DFT results

HfSnO$_{4}$ (hafnium tin oxide), (010) thin film, ~7 Å thick ({100} of the parent tetragonal lattice), outermost O replaced by Se / HSE06@PBE / calculated minimum direct band gap 1.758 eV
Mo$_{3}$S$_{4}$SeTe [Cm], two-dimensional (2D) nanosheet, 1 monolayer / HSEsol / calculated minimum direct band gap 2.052 eV
Ca$_{2}$OsH$_{6}$ (calcium osmium hydride) [Fm$\bar{3}$m], (111) surface plane, t$_{film}$ = 4.1 Å / PBE0@PBE / calculated minimum direct band gap 4.440 eV
InTe (indium telluride) [R3m], two-dimensional (2D) nanosheet, 2-layer-thick film / DFT-HSE06 / calculated minimum direct band gap 1.683 eV [expt.: InTe (P63/mmc): band gap = 2.1 eV (film, 1 layer, scanning tunnelling spectroscopy)]
ordered CdI$_{1.5}$Cl$_{0.5}$ [R$\bar{3}$m], two-dimensional (2D) nanosheet, 3-layer-thick film / PBEsol+D3 / calculated minimum direct band gap 2.189 eV
Cd2SeTe [P3m1], (11-20) surface, 9.1 Å film / DFT-r2SCAN / calculated minimum direct band gap 1.927 eV
KBiO3 [R-3c] / HSE06@PBE (remark: doubtful: the step to a band edge, which was taken from another method's bands, may not hold here) / calculated minimum direct band gap 0.530 eV
w-AlN / DFT-PBEsol / calculated minimum direct band gap 4.112 eV [expt.: band gap = 5.9 eV (hexagonal, 293 K)]
ScTlS$_{2}$ (scandium thallium sulfide) [P6$_{3}$/mmc], (11$\bar{2}$0) surface plane, t$_{film}$ = 9.5 Å / DFT-HSE06 / calculated minimum direct band gap 2.345 eV
ZrS$_{2}$ (zirconium sulfide) [P6$_{3}$mc], two-dimensional (2D) nanosheet, 3-layer-thick film / HSE06@PBE / calculated minimum direct band gap 2.778 eV
ordered GaSe$_{0.5}$S$_{0.5}$ [P$\bar{3}$m1] / PBE+D3 / calculated minimum direct band gap 1.192 eV
B3 ZnO / PBE0@PBE / calculated minimum direct band gap 3.074 eV [expt.: band gap = 3.27 eV (zinc blende)]
α-GeSe [Pnma], two-dimensional (2D) nanosheet, 1 monolayer / HSE06@PBE / calculated minimum direct band gap 1.607 eV [expt.: GeSe (Pnma): smallest direct gap = 1.52 eV (nanostructure, 4 layers, diffuse reflectance)]
β-Ga$_{2}$O$_{3}$, (100) surface plane, t$_{film}$ = 6.0 Å / HSE06@PBE / calculated minimum direct band gap 3.953 eV [expt.: bulk Ga2O3 (β, C2/m): smallest direct gap = 4.9 eV (ARPES)]
GaS (gallium sulfide) [R$\bar{3}$m], two-dimensional (2D) nanosheet, 3-layer-thick film / r2SCAN+rVV10 / calculated minimum direct band gap 2.407 eV [expt.: GaS (3-layer polytype, R-3m): band gap = 2.55 eV (film, room-temperature photoluminescence)]
rocksalt PbTe, (110) surface plane, t$_{film}$ = 9.3 Å / HSE06@PBE / calculated minimum direct band gap 1.475 eV [expt.: bulk PbTe (rocksalt, Fm-3m): smallest direct gap = 0.32 eV (300 K)]
Sn5ZnO6 [Pm], sheet, 2 layers / HSE06@PBE / calculated minimum direct band gap 2.267 eV
Cd$_{2}$PI [P3m1], (11$\bar{2}$0) surface plane, t$_{film}$ = 10.9 Å / PBE0@PBE / calculated minimum direct band gap 2.431 eV
ordered CdSe$_{0.5}$S$_{0.5}$ [Pmn2$_{1}$], (100) surface plane, t$_{film}$ = 4.3 Å / HSE06@PBE / calculated minimum direct band gap 2.842 eV
ordered ZnS$_{0.5}$Se$_{0.5}$ [Pmc2$_{1}$], (010) surface plane, t$_{film}$ = 20.2 Å / DFT-PBEsol / calculated minimum direct band gap 1.645 eV
1T-SnSSe, two-dimensional (2D) nanosheet, 3-layer-thick film / PBE0@PBE / calculated minimum direct band gap 2.431 eV
In$_{2}$AlN$_{3}$ (indium aluminum nitride) [Cmc2$_{1}$], (100) surface plane, t$_{film}$ = 15.3 Å / HSE06@PBE / calculated minimum direct band gap 1.929 eV
Cd$_{2}$HgCl$_{6}$ (cadmium mercury chloride) [C2/m], two-dimensional (2D) nanosheet, 1 monolayer / DFT (LDA) / calculated minimum direct band gap 2.921 eV
CdZrCSe [P3m1], (11-20) surface, 6.0 Å film / DFT (LDA) / calculated minimum direct band gap 1.242 eV